Simulation summary

- hexagonal YbPdAs (P6̄2m), at 4 GPa: PBEsol (remark: doubtful: the pseudopotential, basis or grid may have caused an error) atomic volume 18 Å³/atom
- tetragonal PtPdAuGa (P4mm): r²SCAN ρ 15.36 g/cm³, average distance from each atom to its closest neighbor 2.664 angstrom, lattice constant a 2.922 angstrom, cell parameter along the c axis 7.194 angstrom, mean bond length between the Au site and its 12 nearest neighbours 2.905 angstrom
- TiSiC2 (P63mc), +0.75% uniaxial strain along [11-20]: r²SCAN electron band mass 0.69 m0
- RaSr2RhO5 (Immm): PET-MAD-S 1.6 (machine-learned potential) (remark: without LO-TO splitting) ω_max(Γ) 574 cm^-1
- tetragonal Fe₆SnSi (P4/mmm), spins ferromagnetic: LDA (VWN) mean density of states in a window of roughly ±0.2 eV centred on EF 0.863 states/eV per atom, spin polarization P close to the Fermi level -24.99 %, largest local magnetic moment (spin contribution) 2.565 μ_B
- hexagonal Sn₄C₂TeSe (P6̄m2): r²SCAN E_form 0.6 eV/atom
- monoclinic TaAu₆Ni₂ (C2/m), on the lattice of TaPt6Ni2: r²SCAN average distance from each atom to its closest neighbor 2.668 angstrom, mean bond length between the Au site and its 12 nearest neighbours 2.746 angstrom
- Co10CuPd (Cm): PET-OMat-S (machine-learned potential) (remark: without LO-TO splitting) ω_max(Γ) 295 cm^-1
- monoclinic SrV₂MoO₈ (C2/m): PBEsol (remark: doubtful: it relaxed to a cell whose proportions differ from the given one's by over 8%; without LO-TO splitting) ω_max(Γ) 937 cm^-1
- MoPt2Al4 (R-3m), on the lattice of CrPt2Al4: PBEsol K0 187 GPa
- Mn4Co8Sn3Si (R-3m), on the lattice of Mn4Co8Ge3Si: r²SCAN calculated band gap 0.0 eV
- γ-nitrogen, at 2 GPa: HSE06+D3 calculated direct band gap 8.942 eV, directionally averaged hole effective mass (harmonic mean) 3.756 m0 [measured: N2 (Pa-3): optical gap = 8.5 eV (film, 6 K, VUV absorption)]
- tetragonal V₄O₅ (I4/m): PET-OMat-S (machine-learned potential) (remark: without LO-TO splitting) ω_max(Γ) 449 cm^-1
- Fe2Co3Mn4 (C2/m): SevenNet-0 (machine-learned potential) atomic volume 11 Å³/atom
- orthorhombic CsPbBr3 (Pnma), -0.8% uniaxial strain along [010]: rSCAN optical absorption threshold at 10 per micron 4.163 eV, reflectance R at λ = 589 nm 12.62 %, index of refraction at 589 nm 2.102, extinction coefficient k at 589 nm 0.000, index of refraction at 193 nm 1.228, extinction coefficient k at 193 nm 1.480
- cubic IrRu₇ (Fm3̄m), +0.75% shear strain between [110] and [001]: r²SCAN average distance from each atom to its closest neighbor 2.678 angstrom, shortest bond length from Ir to its first coordination sphere 2.678 angstrom, longest center-to-vertex distance in the Ir coordination polyhedron 2.692 angstrom
- hexagonal Ti₄GaC₂O (P6̄m2): SG4 calculated band gap 0.0 eV
- MgHg3S2Se2 (R3m), +1% biaxial strain in the (0001) plane: r²SCAN reflectance R at λ = 589 nm 24.83 %, index of refraction at 589 nm 2.850, extinction coefficient k at 589 nm 0.585, index of refraction at 193 nm 2.261, extinction coefficient k at 193 nm 1.555
- Lu2C2N4O (C2/c), -1% biaxial strain in the (001) plane: HSE06 calculated direct band gap 5.142 eV, E(ε) − E(0) 1.903 meV per atom, avg. in-plane stress (+ = tension) -2.435 GPa
- orthorhombic Zn₅Se₄Te (Immm): r²SCAN E_form -0.5 eV/atom
- CdPbCl6 (R-3): HSE06 K0 20 GPa
- tetragonal BaCu₂Ga₂ (P4/nmm): MACE-MPA-0 (machine-learned potential) E_form -0.2 eV/atom
- monoclinic Ge₂PbC₂ (C2/m): r²SCAN E_form 0.7 eV/atom
- trigonal PbGe₃C₂ (P3m1), -1.5% biaxial strain in the (11-20) plane: CHGNet 0.3.0 (machine-learned potential) (remark: doubtful: it relaxed to a cell whose proportions differ from the given one's by over 8%) atomic volume 18 Å³/atom
- tetragonal Ca₄Zr₃O₁₀ (I4/mmm), at 2 GPa: r²SCAN directionally averaged hole effective mass (harmonic mean) 1.407 m0
- orthorhombic Lu₂Cu₂SrPbS₆ (Amm2): r2SCAN+SOC electron band mass 1.30 m0
- orthorhombic NbCuNi (Pma2): HISS mean density of states in a window of roughly ±0.4 eV centred on EF 0.911 states/eV per atom
- Pt2Cu2Zn (R-3m): r²SCAN elastic stiffness c33 284.6 GPa, elastic stiffness c44 43.07 GPa, isotropic Poisson ratio (VRH) 0.345, longitudinal acoustic velocity (polycrystalline average) 4.428 km/s, aggregate shear-wave velocity VS 2.153 km/s, elastic-constant Debye temperature TD 301.7 K
- monoclinic TaMo (C2/m): vdW-DF mean density of states in a window of roughly ±0.2 eV centred on EF 0.654 states/eV per atom
- anti-CdI2-type tantalum hemicarbide, +1.5% biaxial strain in the (11-20) plane: TASK mean density of states in a window of roughly ±0.2 eV centred on EF 0.218 states/eV per atom
- cubic ZrNi₄Sb (F4̄3m), +2.4% biaxial strain in the (001) plane, other dimensions held: SOGGA net spin moment 0.2 μB/atom
- rhombohedral Sr₂OsBiO₆ (R3̄): TASK calculated band gap 1.1 eV